First-principles data

DFT (r2SCAN) predicts that PdAg$_3$ (I4/mmm, tetragonal) has an E$_{form}$ of -0.1 eV per atom.
DFT (r2SCAN) gives LaPd$_4$In$_2$ (I4/mmm, tetragonal) a 300 K resistivity of 8-nm-wide square nanowires from r2SCAN, corrected for spin-orbit interaction where applicable of 25.5 μΩ cm, a Drude transport lifetime τ$_{tr}$ at T = 300 K of 11.4 fs, a r2SCAN Ziman electron-phonon resistivity at 77 K, SOC-corrected where applicable of 3.23 μΩ cm, an unscreened plasma frequency ω$_p$ from the r²SCAN functional of 5.25 eV, a phonon-limited TCR at 300 K (r2SCAN, including any SOC correction) of 0.345 % per K and a resistivity anisotropy ρ$_{max}$/ρ$_{min}$ (r2SCAN, with any spin-orbit correction) of 1.14.
DFT (r2SCAN) predicts that YOsSi (Pnma) has a B$_0$ of 155 GPa.
r2SCAN, quasi-harmonic to first order predicts that Cu$_{13}$Al$_3$ (Amm2, orthorhombic) has a r²SCAN orientation-averaged coefficient of linear thermal expansion at 300 K of 14.95 ppm/K, a mean α$_L$ (r²SCAN, 300–1000 K) of 15.7 ppm/K, a r2SCAN Grüneisen parameter γ at 300 K of 2.04 and a thermal pressure coefficient αK_T at 300 K calculated with r²SCAN of 6.62 MPa/K.
DFT-PBEsol gives Ni$_5$Ge$_3$ (C2/c, monoclinic) a magnetic moment per atom of 0.0 μB per atom.
DFT (r2SCAN) predicts that Zr$_3$TiN$_4$ (R-3m, rhombohedral) has a shear modulus μ of 164 GPa and a Young's modulus E of 408 GPa.
r2SCAN's bands fitted to HSE06's (with spin-orbit coupling) predicts that chalcopyrite ZGP (temperature: 300, bands: hse06, carriers: holes, doping: 19) has a HSE06 band gap of the underlying bands, including spin–orbit coupling of 1.92 eV.
DFT (r2SCAN) predicts that a (10-11) slab of Ba$_4$ZrRu$_3$O$_{12}$ (R-3m, rhombohedral) has a specific surface energy of 1.3 J m⁻².
hybrid DFT (HSE06) gives cubic dysprosia (remark: 4f levels left out) a calculated minimum vertical gap between the valence and conduction bands of 5.55 eV. As measured, it has a band gap of 4.9 eV (optical edge).
phonons at Γ and the response to a field (r2SCAN+rVV10) predicts that Sr$_2$SeS (R-3m, rhombohedral) has a total (electronic + ionic) dielectric constant passed to AMSET of 10.2 and an effective polar optical phonon energy ħω_po of 31 meV.
r2SCAN+rVV10 gives Ba$_2$OTe (P4/nmm, tetragonal) a V/N of 32 Å³ per atom. Experimentally, it has a volume of 31.49 Å³/atom (200 K, diffraction).
hybrid DFT (HSE06) gives cadmium polonide (F-43m, cubic) a calculated minimum vertical gap between the valence and conduction bands of 0.14 eV, a calculated band gap including spin-orbit coupling of 0.00 eV, a density of 6.92 g/cm^3 and an E$_{compound}$ − E$_{competing}$ phases of -224 meV atom⁻¹. When it is measured, the density is 7.2 g/cm³ (sphalerite).
DFT (r2SCAN) predicts that spinel magnesium indium sulfide has a V/N of 22 Å³ per atom. In experiments on it, the volume is 21.80 Å³/atom (diffraction).
r2SCAN, from the Fermi surface gives SrRh$_4$Si$_3$ (P4/mmm, tetragonal) a direction-averaged plasma frequency of 4.26 eV.
Boltzmann equation in r2SCAN, with Y's mass set to 45 predicts that YNbNi$_2$Sn$_2$ (R3m, rhombohedral) (temperature: 300, mass of: Y, mass: 45.0) has a relative coherence contribution to the lattice thermal conductivity at 300 K (BTE, r2SCAN, one element's mass changed) of 1.23 %, a relative weight of four-phonon processes in the scattering of heat-conducting phonons at 300 K after changing the mass of one atomic species (r2SCAN Boltzmann transport) of 2.9 %, a phonon mean free path at 50% cumulative lattice thermal conductivity at 300 K (BTE, r2SCAN, one element's mass changed) of 55.6 nm, a κ$_L$ along a at 300 K (BTE, r2SCAN, one element's mass modified) of 8.95 W/(m K), a phonon thermal conductivity along the b axis at T = 300 K from r²SCAN Boltzmann transport calculations with the mass of one atomic species modified of 8.95 W/(m K) and a c-axis lattice thermal conductivity at 300 K from the Boltzmann transport equation in r2SCAN with the atomic mass of one element altered of 6.60 W/(m K).
hybrid DFT (HSE06) predicts that pyrochlore La2Hf2O7 (Fd-3m) has a calculated minimum vertical gap between the valence and conduction bands of 5.98 eV and a calculated band gap including spin-orbit coupling of 5.90 eV. In the lab, La2Hf2O7 (Fd-3m) shows a band gap of 5.6 eV (film, photoconductivity).